Calculated properties

Compound & Space group & System & observed & Theory & Remark & Maximum zone-center phonon frequency (no LO-TO splitting) [cm^-1] \\
\hline
InN & F-43m & -2% uniaxial strain along [111] & InN (F-43m): highest zone-centre phonon = 457 cm⁻¹ (film, Raman scattering) & PET-OMat-S (machine-learned potential) & without LO-TO splitting & 444 \\
InGaP2 & P3m1, No. 156 & - & InGaP2 (alloy, F-43m): highest zone-centre phonon = 372 cm⁻¹ (infrared transmission) & vdW-DF & without LO-TO splitting & 322 \\
B2 NiAl & Pm-3m, No. 221 & under biaxial strain of +1.6% in the (110) plane & - & r2SCAN & without LO-TO splitting & 316 \\
Pd4InGa & P-6m2, No. 187 & - & - & MACE-MPA-0 (machine-learned potential) & without LO-TO splitting & 213 \\
beta-InSe & - & under biaxial strain of +0.8% in the (0001) plane & unstrained InSe (P63/mmc): highest zone-centre phonon = 227 cm⁻¹ (micro-Raman at room temperature) & r2SCAN+D4 & without LO-TO splitting & 224 \\
GaBNP & P3m1 & at 5 GPa & - & MACE-MPA-0 (machine-learned potential) & without LO-TO splitting & 603 \\
Li2CdPb & Fm-3m, No. 225 & - & - & revPBE & without LO-TO splitting & 264 \\
Sr2PbTiO6 & Fm-3m, No. 225 & - & - & SevenNet-l3i5 (machine-learned potential) & without LO-TO splitting & 763 \\